DFT results

[Boltzmann equation in r²SCAN] trigonal CaMn2As2 in P-3m1: fraction of the phonon thermal conductivity carried by interband tunneling at room temperature (r2SCAN BTE) = 1.15 %, average frequency-normalised phonon linewidth at room temperature (Boltzmann transport, r2SCAN) = 0.84 %
[Boltzmann equation in r²SCAN] chalcopyrite magnesium germanium phosphide: fraction of the phonon thermal conductivity carried by interband tunneling at room temperature (r2SCAN BTE) = 0.93 %, r2SCAN Boltzmann-transport lattice thermal conductivity anisotropy (highest/lowest direction) at room temperature = 1.14, smallest eigenvalue of the κ_L tensor at room temperature (r2SCAN-BTE) = 22.56 W/mK, average frequency-normalised phonon linewidth at room temperature (Boltzmann transport, r2SCAN) = 0.67 %, average κ_L at room temperature (BTE, r2SCAN) = 23.64 W/mK
[Boltzmann equation in r²SCAN] monoclinic ordered ZnGeAs0.5P1.5 in C2: fraction of the phonon thermal conductivity carried by interband tunneling at room temperature (r2SCAN BTE) = 0.31 %, r2SCAN Boltzmann-transport lattice thermal conductivity anisotropy (highest/lowest direction) at room temperature = 1.21, smallest eigenvalue of the κ_L tensor at room temperature (r2SCAN-BTE) = 25.53 W/mK, average frequency-normalised phonon linewidth at room temperature (Boltzmann transport, r2SCAN) = 0.71 %, average κ_L at room temperature (BTE, r2SCAN) = 28.01 W/mK
[Boltzmann equation in r²SCAN] tetragonal LaAgOSe in P4/nmm: fraction of the phonon thermal conductivity carried by interband tunneling at room temperature (r2SCAN BTE) = 8.77 %, r2SCAN Boltzmann-transport lattice thermal conductivity anisotropy (highest/lowest direction) at room temperature = 3.80, smallest eigenvalue of the κ_L tensor at room temperature (r2SCAN-BTE) = 0.61 W/mK, average frequency-normalised phonon linewidth at room temperature (Boltzmann transport, r2SCAN) = 7.23 %, r2SCAN direction-averaged lattice thermal conductivity κ_L at room temperature = 1.76 W/mK
[Boltzmann equation in r²SCAN] Ho3ScO6 in R-3: fraction of the phonon thermal conductivity carried by interband tunneling at room temperature (r2SCAN BTE) = 2.97 %, r2SCAN Boltzmann-transport lattice thermal conductivity anisotropy (highest/lowest direction) at room temperature = 1.14, smallest eigenvalue of the κ_L tensor at room temperature (r2SCAN-BTE) = 11.36 W/mK, average frequency-normalised phonon linewidth at room temperature (Boltzmann transport, r2SCAN) = 1.45 %, r2SCAN direction-averaged lattice thermal conductivity κ_L at room temperature = 12.43 W/mK
[Boltzmann equation in r²SCAN+rVV10] defect chalcopyrite HgIn2Te4 in I-4: fraction of the phonon thermal conductivity carried by interband tunneling at room temperature (r2SCAN BTE) = 2.76 %, r2SCAN Boltzmann-transport lattice thermal conductivity anisotropy (highest/lowest direction) at room temperature = 1.07, smallest eigenvalue of the κ_L tensor at room temperature (r2SCAN-BTE) = 1.44 W/mK, average frequency-normalised phonon linewidth at room temperature (Boltzmann transport, r2SCAN) = 1.58 %, average κ_L at room temperature (BTE, r2SCAN) = 1.51 W/mK
[Boltzmann equation in r²SCAN] orthorhombic La3GaO6 in Cmc2_1: fraction of the phonon thermal conductivity carried by interband tunneling at room temperature (r2SCAN BTE) = 11.48 %, r2SCAN Boltzmann-transport lattice thermal conductivity anisotropy (highest/lowest direction) at room temperature = 1.65, smallest eigenvalue of the κ_L tensor at room temperature (r2SCAN-BTE) = 2.54 W/mK, average frequency-normalised phonon linewidth at room temperature (Boltzmann transport, r2SCAN) = 2.58 %, r2SCAN direction-averaged lattice thermal conductivity κ_L at room temperature = 3.23 W/mK
[Boltzmann equation in r²SCAN] MgCdSe2 in P-4m2: fraction of the phonon thermal conductivity carried by interband tunneling at room temperature (r2SCAN BTE) = 0.78 %, r2SCAN Boltzmann-transport lattice thermal conductivity anisotropy (highest/lowest direction) at room temperature = 1.21, smallest eigenvalue of the κ_L tensor at room temperature (r2SCAN-BTE) = 6.66 W/mK, average frequency-normalised phonon linewidth at room temperature (Boltzmann transport, r2SCAN) = 1.11 %, r2SCAN direction-averaged lattice thermal conductivity κ_L at room temperature = 7.6 W/mK
[Boltzmann equation in r²SCAN+rVV10] wurtzite cadmium selenide in P6_3mc: fraction of the phonon thermal conductivity carried by interband tunneling at room temperature (r2SCAN BTE) = 1.17 %, r2SCAN Boltzmann-transport lattice thermal conductivity anisotropy (highest/lowest direction) at room temperature = 1.12, smallest eigenvalue of the κ_L tensor at room temperature (r2SCAN-BTE) = 5.11 W/mK, average frequency-normalised phonon linewidth at room temperature (Boltzmann transport, r2SCAN) = 2.71 %, average lattice thermal conductivity at room temperature (r2SCAN+rVV10) = 5.32 W/mK [measured: thermal conductivity 9 W/(m K) (295 K)]
[Boltzmann equation in r²SCAN+rVV10] tetragonal Zn2GeSe4 in I-42m: fraction of the phonon thermal conductivity carried by interband tunneling at room temperature (r2SCAN BTE) = 1.08 %, r2SCAN Boltzmann-transport lattice thermal conductivity anisotropy (highest/lowest direction) at room temperature = 1.61, smallest eigenvalue of the κ_L tensor at room temperature (r2SCAN-BTE) = 5.74 W/mK, average frequency-normalised phonon linewidth at room temperature (Boltzmann transport, r2SCAN) = 0.94 %, average lattice thermal conductivity at room temperature (r2SCAN+rVV10) = 6.9 W/mK
[Boltzmann equation in r²SCAN+rVV10] SrCaMgAs2 in Cmc21: fraction of the phonon thermal conductivity carried by interband tunneling at room temperature (r2SCAN BTE) = 4.73 %, r2SCAN Boltzmann-transport lattice thermal conductivity anisotropy (highest/lowest direction) at room temperature = 1.60, smallest eigenvalue of the κ_L tensor at room temperature (r2SCAN-BTE) = 2.26 W/mK, average frequency-normalised phonon linewidth at room temperature (Boltzmann transport, r2SCAN) = 1.42 %, average lattice thermal conductivity at room temperature (r2SCAN+rVV10) = 2.84 W/mK
[Boltzmann equation in r²SCAN] CaGa4O7 in C2/c: fraction of the phonon thermal conductivity carried by interband tunneling at room temperature (r2SCAN BTE) = 6.73 %, r2SCAN Boltzmann-transport lattice thermal conductivity anisotropy (highest/lowest direction) at room temperature = 1.58, lowest directional κ_L at room temperature (r2SCAN) = 6.06 W/mK, average frequency-normalised phonon linewidth at room temperature (Boltzmann transport, r2SCAN) = 1.32 %, average κ_L at room temperature (BTE, r2SCAN) = 7.23 W/mK
[Boltzmann equation in r²SCAN] hexagonal ScInO3 in P6_3cm: fraction of the phonon thermal conductivity carried by interband tunneling at room temperature (r2SCAN BTE) = 25.20 %, r2SCAN Boltzmann-transport lattice thermal conductivity anisotropy (highest/lowest direction) at room temperature = 1.55, smallest eigenvalue of the κ_L tensor at room temperature (r2SCAN-BTE) = 2.27 W/mK, average frequency-normalised phonon linewidth at room temperature (Boltzmann transport, r2SCAN) = 5.09 %, average κ_L at room temperature (BTE, r2SCAN) = 2.69 W/mK
[Boltzmann equation in r²SCAN] tetragonal ordered MgSe0.5S0.5 in P-4m2: fraction of the phonon thermal conductivity carried by interband tunneling at room temperature (r2SCAN BTE) = 0.32 %, r2SCAN Boltzmann-transport lattice thermal conductivity anisotropy (highest/lowest direction) at room temperature = 1.29, smallest eigenvalue of the κ_L tensor at room temperature (r2SCAN-BTE) = 17.10 W/mK, average frequency-normalised phonon linewidth at room temperature (Boltzmann transport, r2SCAN) = 0.71 %, r2SCAN direction-averaged lattice thermal conductivity κ_L at room temperature = 20.39 W/mK
[Boltzmann equation in r²SCAN+rVV10] tetragonal ZnSiBi2 in I-42d: fraction of the phonon thermal conductivity carried by interband tunneling at room temperature (r2SCAN BTE) = 0.92 %, average frequency-normalised phonon linewidth at room temperature (Boltzmann transport, r2SCAN) = 0.62 %
[Boltzmann equation in r²SCAN] monoclinic ordered CuGaSe0.5S1.5 in C2: fraction of the phonon thermal conductivity carried by interband tunneling at room temperature (r2SCAN BTE) = 1.41 %, r2SCAN Boltzmann-transport lattice thermal conductivity anisotropy (highest/lowest direction) at room temperature = 1.18, smallest eigenvalue of the κ_L tensor at room temperature (r2SCAN-BTE) = 8.33 W/mK, average frequency-normalised phonon linewidth at room temperature (Boltzmann transport, r2SCAN) = 2.53 %, r2SCAN direction-averaged lattice thermal conductivity κ_L at room temperature = 9.1 W/mK
[Boltzmann equation in r²SCAN] rhombohedral Ba3ZnO4 in R-3c: fraction of the phonon thermal conductivity carried by interband tunneling at room temperature (r2SCAN BTE) = 22.30 %, lattice thermal conductivity anisotropy κ_max/κ_min at room temperature (r2SCAN) = 1.01, lowest directional κ_L at room temperature (r2SCAN) = 1.89 W/mK, mode-averaged phonon linewidth normalized by frequency at room temperature with the r2SCAN meta-GGA = 4.8 %, average κ_L at room temperature (BTE, r2SCAN) = 1.90 W/mK
[Boltzmann equation in r²SCAN] orthorhombic Zn2TaN3 in Cmc2_1: fraction of the phonon thermal conductivity carried by interband tunneling at room temperature (r2SCAN BTE) = 0.81 %, r2SCAN Boltzmann-transport lattice thermal conductivity anisotropy (highest/lowest direction) at room temperature = 1.17, smallest eigenvalue of the κ_L tensor at room temperature (r2SCAN-BTE) = 21.52 W/mK, average frequency-normalised phonon linewidth at room temperature (Boltzmann transport, r2SCAN) = 0.82 %, r2SCAN direction-averaged lattice thermal conductivity κ_L at room temperature = 22.89 W/mK
[Boltzmann equation in r²SCAN] tetragonal Sc4In2O in I4/mmm: fraction of the phonon thermal conductivity carried by interband tunneling at room temperature (r2SCAN BTE) = 2.08 %, average frequency-normalised phonon linewidth at room temperature (Boltzmann transport, r2SCAN) = 1.68 %
[Boltzmann equation in r²SCAN+rVV10] monoclinic Sn3S4 in C2/m: fraction of the phonon thermal conductivity carried by interband tunneling at room temperature (r2SCAN BTE) = 13.65 %, r2SCAN Boltzmann-transport lattice thermal conductivity anisotropy (highest/lowest direction) at room temperature = 3.85, smallest eigenvalue of the κ_L tensor at room temperature (r2SCAN-BTE) = 0.57 W/mK, average frequency-normalised phonon linewidth at room temperature (Boltzmann transport, r2SCAN) = 5.11 %, average κ_L at room temperature (BTE, r2SCAN) = 1.33 W/mK
[Boltzmann equation in r²SCAN+rVV10] orthorhombic Pr4AgTe3 in Cmmm: fraction of the phonon thermal conductivity carried by interband tunneling at room temperature (r2SCAN BTE) = 2.92 %, average frequency-normalised phonon broadening at room temperature from r2SCAN including dispersion interactions = 0.8 %
[Boltzmann equation in r²SCAN+rVV10] spinel MgSc2Se4 in Fd-3m: fraction of the phonon thermal conductivity carried by interband tunneling at room temperature (r2SCAN BTE) = 4.00 %, r2SCAN Boltzmann-transport lattice thermal conductivity anisotropy (highest/lowest direction) at room temperature = 1.00, smallest eigenvalue of the κ_L tensor at room temperature (r2SCAN-BTE) = 7.11 W/mK, average frequency-normalised phonon linewidth at room temperature (Boltzmann transport, r2SCAN) = 1.20 %, average lattice thermal conductivity at room temperature (r2SCAN+rVV10) = 7.1 W/mK
[Boltzmann equation in r²SCAN+rVV10] cubic BiRhTe in P2_13: fraction of the phonon thermal conductivity carried by interband tunneling at room temperature (r2SCAN BTE) = 0.66 %, r2SCAN Boltzmann-transport lattice thermal conductivity anisotropy (highest/lowest direction) at room temperature = 1.00, smallest eigenvalue of the κ_L tensor at room temperature (r2SCAN-BTE) = 10.92 W/mK, average frequency-normalised phonon linewidth at room temperature (Boltzmann transport, r2SCAN) = 0.35 %, average κ_L at room temperature (BTE, r2SCAN) = 10.92 W/mK
[Boltzmann equation in r²SCAN] La3AgO in Cmcm: fraction of the phonon thermal conductivity carried by interband tunneling at room temperature (r2SCAN BTE) = 9.10 %, average frequency-normalised phonon linewidth at room temperature (Boltzmann transport, r2SCAN) = 4.82 %